Simulation summary

V-Pd-Ni compound VPd₂Ni (space group P4/mmm, no. 123); RPA@r2SCAN; E_f: -0.14 eV per atom
Ta4W (space group R-3m); PET-OMat-S (machine-learned potential); E_f: -0.04 eV per atom
N₂Se₃O₂ (space group C2/c, no. 15); rVV10; E_f: 0.20 eV per atom
CsRbAlGaS₄ (space group C2, no. 5); r2SCAN+SOC; E_f: -1.40 eV per atom
SrYPb4 (space group I-4m2); optB88-vdW (remark: doubtful: it relaxed to a cell whose proportions differ from the given one's by over 8%); E_f: -0.20 eV per atom
Ti-Au-Ga compound TiAuGa (space group F-43m, no. 216); PET-OMat-S (machine-learned potential); E_f: -0.41 eV per atom
Cr-Ir compound CrIr₅ (space group Cmmm, no. 65); HSE; E_f: -0.12 eV per atom
Bi₄Se₃STe₂ (space group Pm, no. 6); rVV10; E_f: -0.31 eV per atom
PtB₂O₄ (space group C2/c, no. 15); vdW-DF2; E_f: -1.76 eV per atom
Nb-Pt-Ag compound NbPtAg₄ (space group F-43m, no. 216); PET-OMat-S (machine-learned potential); E_f: 0.31 eV per atom
Hg2Mg2S3Se (space group Pmm2); PET-MAD-S 1.6 (machine-learned potential); E_f: -0.92 eV per atom
NbMoRhAl5 (space group Pmm2); TPSS (remark: doubtful: it includes the strain energy of another functional's geometry); E_f: -0.41 eV per atom
TiRu3 (space group P63/mmc); r2SCAN+SOC; E_f: -0.23 eV per atom
Rb₂NaAsBr₂Cl₄ (space group I4/mmm, no. 139); r²SCAN; E_f: -1.59 eV per atom
WHfSi2 (space group Imm2); SevenNet-l3i5 (machine-learned potential); E_f: -0.31 eV per atom
RbTlO (space group R3m); LDA; E_f: -1.04 eV per atom
V3Pd6Zn2Cd (space group Cmmm); HSE; E_f: -0.40 eV per atom
Sc2MnCo2Sn (space group P-3m1); LDA (remark: doubtful: it includes the strain energy of another functional's geometry); E_f: -0.19 eV per atom
GaB4P4Sb (space group I-4); PET-OMat-S (machine-learned potential); E_f: -0.17 eV per atom
full-Heusler TiNi₂Sn; r²SCAN; E_f: -0.43 eV per atom; vs experimental value: formation enthalpy = -187 kJ/mol, or -0.485 eV/atom (298 K, direct reaction calorimetry)
Y6SnSiC2 (space group Fm-3m); MACE-MPA-0 (machine-learned potential); E_f: -0.59 eV per atom
CaZn4S4Se (space group R3m); r²SCAN; E_f: -1.14 eV per atom
Cs2PbSe2O8 (space group R-3m); LDA; E_f: -1.30 eV per atom
Pd₃PtSi₈ (palladium platinum silicide) (space group Pm-3m, no. 221); MS-B86bl; E_f: -0.24 eV per atom
Pd-Cu-Sn compound PdCu₂Sn₂ (space group P-6m2, no. 187); SOGGA; E_f: -0.18 eV per atom
Au-Pd compound Au₅Pd (space group P4/mmm, no. 123); r2SCAN+rVV10; E_f: -0.05 eV per atom
SnSi3S4Te4 (space group P1); r2SCAN+D3(BJ); E_f: -0.39 eV per atom
CuCd₂As₂O₈ (space group P-1, no. 2); r²SCAN; E_f: -1.33 eV per atom
MoNb2Ru3 (space group P4/mmm); HSE; E_f: -0.11 eV per atom
Sc-Ir-In compound ScIr₂In (space group P4/mmm, no. 123); GGA-PBEsol; E_f: -0.63 eV per atom
Ba2SrSc4O9 (space group R-3m); GGA-PBEsol; E_f: -3.31 eV per atom
SrReGe (space group P4/nmm); AM05 (remark: doubtful: it includes the strain energy of another functional's geometry); E_f: -0.07 eV per atom